Cr4FeAl2O (space group P-3m1) by SevenNet-0 (machine-learned potential) (remark: doubtful: it relaxed to a cell whose proportions differ from the given one's by over 8%) => lowest zone-centre optic mode frequency (negative when imaginary) -54.29 cm^-1
Pt10CdIn (space group Cmmm), (001) plane strained biaxially by +0.8% by DFT (r2SCAN) => DOS within ~0.4 eV of EF 0.810 states/eV per atom, strain energy per atom 1.201 meV/atom, mean in-plane stress σ∥ (positive = tensile) 1.456 GPa
TaTcIrAl (space group P4/nmm) by optB88-vdW (remark: doubtful: it includes the strain energy of another functional's geometry) => energy relative to the F-43m ordering 21.88 meV/atom
PdNi5 (space group P-62m) by SevenNet-0 (machine-learned potential) (remark: without LO-TO splitting) => ω_max(Γ) 279 cm^-1
Gd2CN2O2 (space group P-3m1), ε_biax = +1.6% in the (0001) plane, all other strains zero by SevenNet-l3i5 (machine-learned potential) => strain energy per atom 5.539 meV/atom, mean in-plane stress σ∥ (positive = tensile) 3.600 GPa
GeBi2Te4 (space group I-4m2) by PET-OMAD-S (machine-learned potential) => formation energy per atom -0.1 eV/atom [observed: GeBi2Te4 (R-3m): formation enthalpy = -114 kJ/mol, or -0.169 eV/atom]
Ca2HgO2I2 (space group C2/m) by LAK => lowest photon energy hν with α ≥ 10 μm⁻¹ 3.657 eV, R at 589 nm 14.22 %, index of refraction at 589 nm 2.211, Im(ñ) at 589 nm 0.000, index of refraction at 193 nm 2.199, Im(ñ) at 193 nm 1.996
AlPSnS (space group P3m1) by DD-RSH-CAM => theoretical electronic band gap 1.7 eV
copper zinc silicon selenide (Cu2ZnSiSe4) (space group Pmn21), ε_biax = +2% in the (010) plane, all other strains zero by hybrid DFT (HSE06) => theoretical lowest direct bandgap 1.554 eV, strain energy per atom 7.583 meV/atom, mean in-plane stress σ∥ (positive = tensile) 2.839 GPa [observed: unstrained Cu2ZnSiSe4 (wurtz-stannite, Pmn21): smallest direct gap = 2.35 eV (300 K)]
Hf8Pd4As3P (space group Cm) by hybrid DFT (HSE06) => DOS within ~0.4 eV of EF 0.402 states/eV per atom
CH4N2O (space group P21212), P = 0.5 GPa by rVV10 => electron band mass 0.93 m₀
Fe2Co9Pd (space group P3m1), +2% [0001] uniaxial strain by DFT (PBEsol) => magnetic moment 1.7 Bohr magnetons per atom
Ga2Al2BP5 (space group R3m) by DFT (r2SCAN) => theoretical electronic band gap 1.2 eV
wurtzite zinc telluride, +2% [11-20] uniaxial strain by PET-OMAD-S+D3(BJ) (machine-learned potential) => average volume per atom 27 Å³/atom [observed: unstrained ZnTe (P63mc): volume = 27.59 Å³/atom (diffraction)]
PuPt2 (space group Fd-3m) by PBEsol+SOC => magnetic moment 1.6 Bohr magnetons per atom
fluorite-type silica by hybrid DFT (HSE06) => formation energy per atom -1.5 eV/atom [observed: SiO2 (cristobalite): formation enthalpy = -909.5 kJ/mol (298 K)]
L10 TiRh by AM05 => DOS within ~0.2 eV of EF 1.248 states/eV per atom, avg. Fermi velocity vF 3.558 10⁵ m/s
Hg4P6N12S (space group I-43m) by evGW0@r2SCAN => theoretical electronic band gap 3.5 eV
silver gallium telluride (AgGaTe2) (space group P-4m2) by DFT (r2SCAN) => Hill shear modulus 16.98 GPa, Young's modulus (Voigt–Reuss–Hill average) 45.41 GPa, C11 73.79 GPa, C12 24.95 GPa, C13 39.09 GPa, C33 65.38 GPa
MnPd4 (space group P-1), -0.5% [010] uniaxial strain by DFT (r2SCAN) => a-axis length 3.945 angstrom, cell length b 4.752 angstrom, cell length c 4.790 angstrom, crystal density 10.69 g/cm3, average nearest-neighbour interatomic distance 2.742 angstrom, smallest first-neighbour distance of palladium 2.741 angstrom
Ag6O2ClBr (space group Cmmm) by WC => incompressibility 82 GPa
BaZn2 (space group Imma) by DFT (PBEsol) => DOS within ~0.4 eV of EF 0.672 states/eV per atom, Hill shear modulus 9.85 GPa, Young's modulus (Voigt–Reuss–Hill average) 26.92 GPa, Poisson's ratio (Hill) 0.367, polycrystalline longitudinal sound velocity 2.774 km s⁻¹, polycrystalline transverse sound velocity 1.272 km s⁻¹
wolframite nickel tungstate, up-down-up-down spin configuration by HSEsol => maximum local spin moment 1.688 μ_B, energy measured from the state obtained with initially parallel spins -1.706 meV per Ni atom [observed: NiWO4 (P2/c): ordered moment = 2.25 μB (for Ni, by neutron diffraction, on a single crystal)]
WSSe (space group P3m1), P3m1 configuration, 13% heteroatomic pairs by r2SCAN+rVV10 => theoretical electronic band gap 1.0 eV [observed: WSSe (R3m): optical gap = 1.77 eV (film, 1 layer, 295 K, micro-photoluminescence peak)]
MnFe3Co2Ni2 (space group Amm2) by MACE-MPA-0 (machine-learned potential) => formation energy per atom 0.0 eV/atom
lead polonide (PbPo) (space group F-43m) by hybrid DFT (HSE06) => electron band mass 0.48 m₀
HfNbPtS6 (space group P3m1) by r2SCAN+D3(BJ) => crystal density 6.035 g/cm3, average nearest-neighbour interatomic distance 2.464 angstrom, a-axis length 3.513 angstrom, cell length c 16.96 angstrom, average Nb-site bond length (6 nearest neighbors) 2.501 angstrom
MoZrNbN2 (space group R3m) by DFT (r2SCAN) => crystal density 8.122 g/cm3, average nearest-neighbour interatomic distance 2.177 angstrom, a-axis length 3.110 angstrom, cell length c 22.56 angstrom, average Mo-site bond length (3 nearest neighbors) 2.121 angstrom
Cu4Al (space group P213), (110) plane strained biaxially by +2% by DFT (r2SCAN) => theoretical electronic band gap 0.0 eV
Sb8SeS5Te6 (space group Pm) by r2SCAN+D3(BJ) (remark: doubtful: the gap is so narrow that the bands may be inverted) => electron band mass 0.21 m₀
Mn5Pb2Al (space group I4/mmm) by vdW-DF-cx => magnetic moment 1.6 Bohr magnetons per atom
MoSiC2 (space group P-4m2) by DFT (PBEsol) (remark: without LO-TO splitting) => ω_max(Γ) 721 cm^-1